{"compound": "Ni2AuSn4", "space_group": "R-3m, no. 166", "system": "molybdenum incorporated on the gold sublattice, on 1 of 4 sublattice sites", "method": "PBEsol", "density of states within about 0.4 eV of the Fermi level [states/eV per atom]": 0.435}
{"compound": "CsCo2Se2", "space_group": "I4/mmm", "method": "vdW-DF", "density of states within about 0.4 eV of the Fermi level [states/eV per atom]": 0.885, "spin polarisation near the Fermi level [%]": -41.61, "largest spin moment on one atom [μB]": 1.931, "measured": "ordered moment = 0.772 μB (single crystal, for Co, 10 K, single-crystal neutron diffraction)"}